First-principles data

Calculations on trigonal AlInSb2 (P3m1, #156) ((0001) biaxial strain, ε = -0.75%) with r2SCAN+rVV10 yield a volume of 31.6 Å³ per atom.

With PET-OMat-S (machine-learned potential), we obtain for cubic F6LiRb2Sc (Fm-3m, #225) a volume of 15.1 Å³ per atom.

Calculations on tetragonal As4Ga3In (P-4m2, #115) with PET-MAD-S 1.6 (machine-learned potential) yield a volume of 24.2 Å³ per atom.

With DFT-PBEsol, we obtain for Ga4B2As3Sb3 (P3m1) a volume of 22.4 Å³ per atom.

With DFT-r2SCAN, we obtain for tetragonal BiGaGe2 (I-42d, #122) a volume of 27.5 Å³ per atom.

Calculations on tetragonal Ag2ScY (P4/mmm, #123) with HSEsol yield a volume of 21.4 Å³ per atom.

With DFT-r2SCAN, we obtain for trigonal Ag2AlY3 (P-3m1, #164) a volume of 23.9 Å³ per atom.

With DFT-PBEsol, we obtain for monoclinic Ca2O3V (C2/m, #12) a volume of 11.8 Å³ per atom.

Calculations on orthorhombic O6Ta2Zn (Imm2, #44) with MACE-MPA-0 (machine-learned potential) yield a volume of 12.5 Å³ per atom. Experimentally, O6Ta2Zn (Pbcn) has a volume of 11.32 Å³/atom (diffraction).

Calculations on AlB2-type ZrB2 (P6/mmm) (-0.5% biaxial strain in the (10-10) plane) with SCAN yield a volume of 10.1 Å³ per atom. In experiments on unstrained ZrB2 (P6/mmm), the volume is 10.18 Å³/atom (diffraction).

Calculations on orthorhombic AgInSr (Imm2, #44) with r2SCAN+SOC yield a volume of 27.5 Å³ per atom.

Calculations on beta-CN2Sr (under an applied pressure of 8 GPa) with rev-vdW-DF2 yield a volume of 15.6 Å³ per atom. As measured, CN2Sr (R-3m) at ambient pressure has a volume of 17.12 Å³/atom (293 K, diffraction).

Calculations on GaAlN2 (R3m) (at 6 GPa) with DFT (LDA) yield a volume of 10.3 Å³ per atom.

Calculations on tetragonal In2La3Zn (P4/mmm, #123) with DFT-PBEsol yield a volume of 28.0 Å³ per atom.

Calculations on tetragonal YZr3 (P4/mmm, #123) with DFT-r2SCAN yield a volume of 25.5 Å³ per atom.

Calculations on trigonal Ag2NaRbSe2 (P-3m1, #164) with PBEsol+D3(BJ) yield a volume of 23.0 Å³ per atom.